DFT results

compound	symmetry	case	theory	remark	ω_max(Γ) [cm^-1]	experiment
monoclinic Tl₃In₂Cl₂Br₃	Cm	+2.4% biaxial strain in (001), no Poisson relaxation	HSE06 hybrid DFT	without LO-TO splitting	105	-
cubic NdNi₄In	F4̄3m	-	SevenNet-0 (machine-learned potential)	without LO-TO splitting	249	-
rhombohedral WAl₅	R32	-	HISS	without LO-TO splitting	420	-
hexagonal SrIn₅	P6/mmm	[112̄0], [0001] shear strain component = +3.38%	HSE06 hybrid DFT	without LO-TO splitting	127	-
Pt5Mg	P4/mmm	on the lattice of Pt5Ag	DFT (PBEsol)	without LO-TO splitting	288	-
TiAl3-type Pd₃In	-	+2.25% strain along [110], no Poisson relaxation	r2SCAN meta-GGA	without LO-TO splitting	188	-
trigonal ordered Mg₀.₂₅Cd₀.₇₅S₀.₇₅Se₀.₂₅	P3m1	2 GPa	DFT (PBEsol)	without LO-TO splitting	335	-
tetragonal CsRbGeBr₄	I4mm	(110)-plane biaxial strain: -2%	r2SCAN meta-GGA	without LO-TO splitting	138	-
cubic Ti₈CN	Fm3̄m	-	HSE06 hybrid DFT	without LO-TO splitting	614	-
monoclinic MgSbTe₂Br	C2/m	fixed MgSbSe₂Br cell	PET-OMat-S (machine-learned potential)	without LO-TO splitting	335	-
tetragonal AgHI₂	I4/mcm	-	DFT (PBEsol)	without LO-TO splitting	878	-
monoclinic Mg₂AgZn₂Hg	C2/m	(001)-plane biaxial strain: +2.25%	PET-OMat-S (machine-learned potential)	without LO-TO splitting	231	-
orthorhombic ordered VGe₀.₅Si₁.₅	Amm2	-	PET-MAD-S 1.6 (machine-learned potential)	without LO-TO splitting	384	-
cubic InSnP	F4̄3m	-	DFT (PBEsol)	doubtful; without LO-TO splitting	101	-
monoclinic Ti₂Ag₃	C2/m	-	SevenNet-l3i5 (machine-learned potential)	without LO-TO splitting	210	-
rhombohedral Zr₄Cr	R3̄m	-	DFT (PBEsol)	without LO-TO splitting	199	-
monoclinic zinc chromate (ZnCrO₄)	P2/c	-	PET-OMAD-S (machine-learned potential)	without LO-TO splitting	848	-
KAlSiO4	I-4	-	PET-MAD-S 1.6 (machine-learned potential)	without LO-TO splitting	1003	-
orthorhombic PtNi₃Al₄	Cmmm	-	DFT (PBEsol)	without LO-TO splitting	388	-
In3Ga2P3Bi2	R3m	on the lattice of In3Ga2P3Sb2	r2SCAN meta-GGA	without LO-TO splitting	358	-
rhombohedral ScGaO₃	R32	-	DFT (PBEsol)	without LO-TO splitting	646	-
chalcopyrite cadmium germanium arsenide	-	[001], [110] shear strain component = +3.6%	PET-OMAD-S (machine-learned potential)	without LO-TO splitting	261	CdGeAs2 (I-42d): highest zone-centre phonon = 274 cm⁻¹ (at room temperature, by Raman scattering, on a slice of an ingot)
TaTiN	P4/nmm	-	HSE06 hybrid DFT	without LO-TO splitting	556	-
tetragonal BaMgCu	P4/nmm	fixed BaMgAu cell	WC	doubtful: it relaxed to a cell whose proportions differ from the given one's by over 8%; without LO-TO splitting	236	-
tetragonal ordered K₀.₂₅Rb₀.₇₅AgSe	I4mm	[001], [110] shear strain component = +1.8%	HSE06 hybrid DFT	without LO-TO splitting	138	-
orthorhombic Zr₂MnCo₆Sn₃	Immm	-	PET-OMat-S (machine-learned potential)	without LO-TO splitting	236	-
trigonal Hf₂ZrS₃Se₃	P3m1	1 GPa	MACE-MPA-0+D3(BJ) (machine-learned potential)	without LO-TO splitting	323	-
tetragonal KAuS₂	P4/mbm	-	r2SCAN meta-GGA	without LO-TO splitting	331	-
Mg5TiSn2	C222	-	DFT (PBEsol)	without LO-TO splitting	268	-
Pb3SnSe4	R-3m	-3% biaxial strain in the (0001) plane, other dimensions held	GFN1-xTB (tight binding)	without LO-TO splitting	211	-
orthorhombic titanium(IV) nitride (Ti₃N₄)	Pnma	-	PET-OMat-S (machine-learned potential)	without LO-TO splitting	762	-
tetragonal CaAg₂Ge₂	I4/mmm	ε_[110] = +2%, uniaxial	HSE06 hybrid DFT	without LO-TO splitting	262	-